We ran PBE on cubic CrSc3N4 (#221) and found that its volume per atom is 11 Å³/atom.
We ran HSE06 on cubic AlTlCs2F6 (#225) and found that its volume per atom is 19 Å³/atom.
We ran r2SCAN on orthorhombic ZnLu2BaO5 (#62) and found that its volume per atom is 13 Å³/atom.
We ran r2SCAN on monoclinic W2CuTlO8 (#3) and found that its volume per atom is 12 Å³/atom.
When orthorhombic Au2Pt3Ca5 (#63) is calculated with r2SCAN, the volume per atom is 24 Å³/atom.
When tetragonal Hf5MgTe2 (#140) (no spin) is calculated with r²SCAN+rVV10, the volume per atom is 21 Å³/atom.
When trigonal Ni2Y2Li3Sb3 (#156) is calculated with r2SCAN, the volume per atom is 20 Å³/atom.
We ran PBE on tetragonal Ir2MgBaSi (#129) and found that its volume per atom is 20 Å³/atom.
When Co3FeSe4S4 (R3) is calculated with r2SCAN, the volume per atom is 15 Å³/atom.
We ran r2SCAN on trigonal Pb3CdMg5 (#156) and found that its volume per atom is 27 Å³/atom.
We ran r2SCAN on tetragonal PdMn2 (#139) and found that its volume per atom is 15 Å³/atom.
We ran r2SCAN on tetragonal Zr2CeO6 (#137) and found that its volume per atom is 12 Å³/atom.
When cubic Rh5Sm (#216) is calculated with PBE, the volume per atom is 17 Å³/atom.
We ran r2SCAN on Li6Cd3As4 (R3m) and found that its volume per atom is 19 Å³/atom.
We ran r2SCAN on tetragonal IrSr2H5 (#129) and found that its volume per atom is 14 Å³/atom.
We ran HSE06 on Cu6TaNbS8 (P-4m2) and found that its volume per atom is 22 Å³/atom.
When monoclinic FeCo2Ba3O8 (#11) is calculated with r²SCAN+U, the volume per atom is 14 Å³/atom.
When rhombohedral ThMg3BaN4 (#166) is calculated with r2SCAN, the volume per atom is 16 Å³/atom.
We ran r²SCAN+rVV10 on monoclinic BiAg3I6 (#5) and found that its volume per atom is 36 Å³/atom.
When tetragonal Mn4CsN3 (#123) is calculated with r2SCAN, the volume per atom is 15 Å³/atom.
We ran r2SCAN on rhombohedral Bi2Au3Cs3 (#166) and found that its volume per atom is 39 Å³/atom.
When hexagonal YHTe (#194) is calculated with PBE, the volume per atom is 20 Å³/atom.
When monoclinic (C2H6O)(Cl2) (#13) is calculated with r²SCAN+D4, the volume per atom is 12 Å³/atom.
We ran r²SCAN+U on tetragonal VZrF6 (#123) and found that its volume per atom is 17 Å³/atom. In the lab, VZrF6 (Fm-3m) shows a volume of 16.74 Å³/atom (diffraction).
We ran r2SCAN on orthorhombic CoMgH3 (#62) and found that its volume per atom is 7 Å³/atom.
When monoclinic RuLiF4 (#14) is calculated with r2SCAN, the volume per atom is 11 Å³/atom.
We ran optB86b-vdW on orthorhombic TbTlF6 (#38) and found that its volume per atom is 12 Å³/atom.
We ran r2SCAN on cubic Bi2Mg3 (#206) (no spin) and found that its volume per atom is 31 Å³/atom.
We ran r²SCAN+rVV10 on triclinic BaS2O3 (#2) and found that its volume per atom is 19 Å³/atom.
We ran r²SCAN+D3 on triclinic RbSbAsF7 (#1) and found that its volume per atom is 18 Å³/atom.
We ran r2SCAN on monoclinic Fe3CuO5F (#7) and found that its volume per atom is 10 Å³/atom.
When monoclinic VMnO3 (#9) is calculated with r²SCAN+rVV10, the volume per atom is 10 Å³/atom.